With HSE06 hybrid DFT, we obtain for cesium dihydrogen phosphite in P21/c a computed band gap of 7.90 eV.
With r2SCAN meta-GGA, we obtain for Heusler GdAg2In a volume per atom of 21.4 Å3/atom. Experiment gives it a volume of 21.12 Å³/atom (diffraction).
Calculations on KScP4O12 in C2/c with the Bethe-Salpeter equation (on r2SCAN's bands) yield a BSE-calculated electron–hole binding energy of the lowest-lying spin-singlet exciton of 1.644 eV, a singlet–triplet exchange splitting of the lowest exciton of 23.5 meV and an energy difference ΔE between the first non-dark singlet state and the lowest singlet state of 0.000 meV.
Calculations on Hg3ZnTe4 in I-42m with r2SCAN+rVV10 (remark: without scattering by electrons) yield a κ_lat along the a axis at room temperature from the phonon Boltzmann equation in r2SCAN of 0.64 W m-1 K-1, a lattice thermal conductivity along the b axis at room temperature (BTE, r2SCAN) of 0.64 W m-1 K-1, a lattice thermal conductivity along the c axis at room temperature (BTE, r2SCAN) of 0.55 W m-1 K-1, an average LTC at room temperature excluding isotope scattering, from r2SCAN Boltzmann transport calculations of 0.61 W m-1 K-1 and a largest principal value of the r2SCAN BTE lattice thermal conductivity tensor at room temperature of 0.64 W m-1 K-1.
With strained cells' stresses (r2SCAN), we obtain for Zn2OSe in I-42d a longitudinal modulus used as AMSET input of 145 GPa.
With r2SCAN meta-GGA, we obtain for BaRh3Ga2 in P6/mmm a volume per atom of 18.3 Å3/atom.
With G0W0 from r2SCAN, we obtain for AuAsS in Pca21 an onset energy of fast electron-initiated impact ionization (G0W0) of 3.55 eV, a computed Eg (G0W0, as used in the ionization rates) of 0.90 eV and a G0W0 electron lifetime at 15 eV above the CBM of 0.53 fs.
Calculations on AuSiP in R3m with r2SCAN+rVV10 yield a computed band gap of 1.05 eV.